Simulation summary

Calculations on LiPt7 (Fm-3m) with r2SCAN yield an energy of formation of -0.27 eV per atom.
Calculations on CuRuLa$_{4}$ (C2/c) with r2SCAN yield an energy of formation of -0.17 eV per atom.
With r2SCAN, we obtain for cubic Pr3InO (Pm-3m) an energy of formation of -1.55 eV per atom.
Calculations on Ga$_{8}$Ni$_{4}$Sc (I4/mmm) with r2SCAN yield an energy of formation of -0.42 eV per atom.
Calculations on Ir$_{3}$Y$_{2}$Si$_{5}$ (Ibam) with r2SCAN yield an energy of formation of -1.05 eV per atom.
Calculations on LaCoO3 (C2/c) with r²SCAN+U yield an energy of formation of -2.49 eV per atom. When LaCoO3 (R-3c) is measured, the formation enthalpy is -1232 kJ/mol (powder, 298.15 K, acid solution calorimetry).
With r²SCAN+rVV10, we obtain for monoclinic C6H5AgN2O2S (P21/c, No. 14) an energy of formation of -0.17 eV per atom.
Calculations on ordered Cs$_{0.5}$Li$_{0.5}$BCl$_{4}$ (R-3) with r²SCAN+rVV10 yield an energy of formation of -1.56 eV per atom.
With r2SCAN, we obtain for Zn$_{4}$ScY$_{3}$ (R-3m) an energy of formation of -0.38 eV per atom.
Calculations on SnCs$_{2}$Br$_{2}$F$_{4}$ (I4/mmm) with r²SCAN+rVV10 yield an energy of formation of -2.49 eV per atom.
With r²SCAN+rVV10, we obtain for ordered CaTe$_{0.25}$Se$_{0.75}$ (P2/c) an energy of formation of -2.21 eV per atom.
Calculations on SnAuTe (Pca2$_{1}$) with r²SCAN+rVV10 yield an energy of formation of -0.18 eV per atom.
With r²SCAN+U, we obtain for Cu$_{5}$AgF$_{12}$ (P-1) an energy of formation of -1.78 eV per atom.
With r2SCAN, we obtain for La2Y2Si2O (I4/mmm) an energy of formation of -1.48 eV per atom.
Calculations on Zn$_{2}$CuPd (Pmmn) with r2SCAN yield an energy of formation of -0.33 eV per atom.
Calculations on K$_{2}$AsH (Cmcm) with r²SCAN+rVV10 yield an energy of formation of -0.48 eV per atom.
With r2SCAN, we obtain for Ir$_{2}$Fe$_{3}$Y$_{2}$B$_{4}$ (Fmmm) an energy of formation of -0.49 eV per atom.
With r2SCAN, we obtain for Rb3YSb2O6 (P-3m1) an energy of formation of -2.16 eV per atom.
With r2SCAN, we obtain for PaCe$_{2}$O$_{6}$ (P-3m1) an energy of formation of -3.91 eV per atom.
With r²SCAN+rVV10, we obtain for Cs2Ag2PuTe4 (C2/m) an energy of formation of -0.97 eV per atom.
With r2SCAN, we obtain for RuPdTe$_{4}$ (P2$_{1}$/c) an energy of formation of -0.31 eV per atom.
With r²SCAN+rVV10, we obtain for C14H8Br2N2O2Re (P-1) an energy of formation of -0.18 eV per atom.
Calculations on ZrInCuSe$_{3}$ (Cmcm) with r2SCAN yield an energy of formation of -0.96 eV per atom.
With r2SCAN, we obtain for Ba2MgPt4Sn3 (P-4m2) an energy of formation of -0.85 eV per atom.
Calculations on Al$_{4}$Ir$_{3}$Mn (Pmmm) with r2SCAN yield an energy of formation of -0.83 eV per atom.
Calculations on C10H10F2O4S2 (P-1) with r²SCAN+rVV10 yield an energy of formation of -0.43 eV per atom.
With r2SCAN, we obtain for YErO$_{2}$Te (P2$_{1}$/m) an energy of formation of -3.29 eV per atom.
Calculations on SrSn5 (Immm) with r2SCAN yield an energy of formation of -0.23 eV per atom.
With r2SCAN, we obtain for La2Cu3Ga4Al (P-4m2) an energy of formation of -0.54 eV per atom.
Calculations on InLiK$_{2}$P$_{2}$ (Ibam) with r²SCAN+rVV10 yield an energy of formation of -0.65 eV per atom.
Calculations on Ag3VO4 (Pmn21) with r2SCAN yield an energy of formation of -1.23 eV per atom.
With r2SCAN, we obtain for Fr2RbPdF6 (I4/mmm) an energy of formation of -2.45 eV per atom.